First-principles data

Compound; Space group; System; Method; Remark; Result; experiment
CaCdMo2O8; I-4; on the lattice of SrCaMo2O8; r2SCAN; -; calculated smallest valence-to-conduction band gap at the same k-point 3.095 eV; -
Sn2Pb2GeSTe4; #44; +0.5% biaxial strain in the (001) plane; r2SCAN; -; "maximum distance from Te to its first-shell neighbors 3.476 Å; strain component in the direction normal to (001) -0.041 %"; -
AlBiS; #36; -3% biaxial strain in the (001) plane; PBEsol; doubtful; elastic strain energy 15.24 meV/atom; -
CeIrCoSi2; #22; -; N12; -; net magnetic moment μ 0.2 μB per atom; -
ordered Cu2NiSi0.5Ge0.5O5; #8; +0.75% uniaxial strain along [001]; HSE06; -; calculated band gap 2.9 eV; -
NbW2Mo4; #12; +0.8% uniaxial strain along [001]; PET-MAD-S 1.6 (machine-learned potential); -; "elastic strain energy 0.723 meV/atom; σ (uniaxial, tension positive) 1.778 GPa"; -
AuSO4; I-4; -; AM05; -; E_form -0.6 eV/atom; -
ordered ScGa2Al0.5In0.5O6; #5; +2% uniaxial strain along [100]; r2SCAN; doubtful; hole effective mass (harmonic mean over directions) 2.345 m_0; -
matlockite-type BaFCl; -; -; PBEsol; without LO-TO splitting; highest Γ-point phonon frequency 284 cm⁻¹; -
FeIn; #191; spins 120° order; PBEsol; -; "near-Fermi-level density of states (DOS, window half-width ≈ 0.2 eV) 1.085 states/eV per atom; max. atomic spin moment ms 1.879 μB; ΔE vs. the FM-start solution 233.7 meV per Fe atom"; -
Ga3Se2S; #156; -0.75% biaxial strain in the (0001) plane; TASK; doubtful; conduction-band effective mass 0.60 m_0; -
CdZrF6; R-3; -; PBEsol+U; -; calculated smallest valence-to-conduction band gap at the same k-point 6.345 eV; -
CSe2; Pbcn; -; HSE06+D3; -; "density 2.773 g/cm³; average nearest-neighbor distance ⟨dNN⟩ 1.687 Å; a-axis length 6.347 Å; unit-cell edge length b 8.228 Å; c 7.796 Å; average Se-site bond length (first coordination sphere) 1.687 Å"; -
CsCl-type cadmium monoxide; -; -; r2SCAN-L; -; calculated band gap 0.0 eV; CdO (Fm-3m): optical gap = 2.3 eV
ordered Cu2SnTe2.5S0.5; #8; -; SCAN+rVV10; doubtful: it includes the strain energy of another functional's geometry; E_form -0.1 eV/atom; -
Na3TeF; #221; +1.5% biaxial strain in the (001) plane; LDA; -; conduction-band effective mass 0.22 m_0; -
PuIn3; #221; -; r2SCAN; doubtful: the result may have an error that comes from the set-up or the analysis; max. atomic spin moment ms 5.433 μB; -
Fe7Co; #47; -; PBEsol; -; K0 212 GPa; -
Co3CuO; #221; -; r2SCAN; -; V/N 11 Å^3/atom; -
WCo3; #223; no spin; AM05; -; near-Fermi-level density of states (DOS, window half-width ≈ 0.2 eV) 2.245 states/eV per atom; -
Cd4GeSiO8; P2/m; -; SevenNet-l3i5+D3(BJ) (machine-learned potential); -; E_form -1.5 eV/atom; -
Ag2CdSnSe2Te2; #5; -; r2SCANh; -; calculated smallest valence-to-conduction band gap at the same k-point 0.693 eV; -
D019 MoCo3; #194; -; PBEsol; -; "a-axis length 5.040 Å; c 4.029 Å; density 10.22 g/cm³; average nearest-neighbor distance ⟨dNN⟩ 2.462 Å; shortest Mo–neighbor distance in the first coordination shell 2.510 Å; maximum distance from Mo to its first-shell neighbors 2.520 Å"; a = 5.125, c = 4.113 Å (DO19)
TaAlSi; P21/m; -0.75% biaxial strain in the (010) plane; PBEsol; -; "near-Fermi-level density of states (DOS, window half-width ≈ 0.4 eV) 0.369 states/eV per atom; elastic strain energy 1.166 meV/atom; half-trace of the in-plane stress tensor (compression negative) -1.458 GPa"; -
C16H4Cl4N4; #2; -; rVV10; -; V/N 12 Å^3/atom; volume = 12.89 Å³/atom (296 K, diffraction)
chalcopyrite silver gallium disulfide; #122; -1.6% biaxial strain in the (100) plane; PBEsol; -; V/N 21 Å^3/atom; unstrained AgGaS2 (I-42d): volume = 21.15 Å³/atom (diffraction)
silicon(IV) selenide; #5; -; TM; -; V/N 31 Å^3/atom; SiSe2 (Ibam): volume = 28.28 Å³/atom (diffraction)
SnMo3SSe7; #6; -; GFN1-xTB (tight binding); doubtful: it relaxed to a cell whose proportions differ from the given one's by over 8%; calculated band gap 0.0 eV; -
AgCrTeF2; #123; spins up-up-down; r2SCAN; doubtful; energy relative to the ferromagnetically initialized state 63.20 meV per Cr atom; -
CaPdSn2; Cmcm; -; PBEsol; -; near-Fermi-level density of states (DOS, window half-width ≈ 0.2 eV) 0.406 states/eV per atom; -
Sc4RhCu2In; #166; at 8 GPa; r2SCAN; -; near-Fermi-level density of states (DOS, window half-width ≈ 0.2 eV) 0.578 states/eV per atom; -
TiFe2Cd; #123; -; PBEsol; doubtful; "elastic tensor component C12 91.13 GPa; elastic tensor component C13 145.8 GPa; elastic tensor component C33 191.1 GPa; elastic tensor component C44 125.1 GPa; max. atomic spin moment ms 1.472 μB; magnetocrystalline anisotropy per atom (positive favours an easy axis over an easy plane) 0.122 meV/atom"; -